Computed values

cubic aluminium antimonide (AlSb) [#216], (110) surface plane, 4.4 Å thick layer by LDA -> ionization energy 5.33 eV [experiment: ionisation energy 5.22 eV ((110) face)]
α-elemental tin (001) surface [#227], 6.5 Å slab, dangling bonds saturated with H by PBEsol -> ionization energy 5.03 eV
sphalerite zinc telluride (110) surface, 10.9 Å thick layer by HSE06@PBE -> ionization energy 5.68 eV [experiment: ionisation energy 5.76 eV ((110) face)]
rhombohedral TlBiSeTe (112̄0) surface [#160], 8.7 Å thick layer by PBE -> ionization energy 4.46 eV
monoclinic BaSeS₃ (001) surface [#11], 20.4 Å thick layer by PBE0@PBE -> ionization energy 5.92 eV
tetragonal Cs₂BrI (110) surface [#123], 12.4 Å thick layer by r2SCAN -> ionization energy 5.33 eV
monoclinic W₃MoS₈ [#8], two-dimensional crystal, number of layers: 2 by HSE06 (remark: doubtful) -> ionization energy 5.64 eV
trigonal TiSiC₂ (112̄0) surface [#156], 6.4 Å thick layer by r2SCAN -> ionization energy 4.41 eV
rhombohedral TiSn₂S₃Se₃ [#146], two-dimensional crystal, number of layers: 2 by r²SCAN+rVV10 (remark: doubtful) -> ionization energy 6.37 eV
Li3N [P6/mmm], (10-10) surface, 18.8 Å film by HSE06@PBE (remark: doubtful: the cell may not be fully relaxed) -> ionization energy 3.58 eV
monoclinic In₂SeS [#8], two-dimensional crystal, number of layers: 2 by optB88-vdW (remark: doubtful) -> ionization energy 5.98 eV
SnBiSbTe₄, two-dimensional crystal by HSE06 (remark: doubtful) -> ionization energy 5.23 eV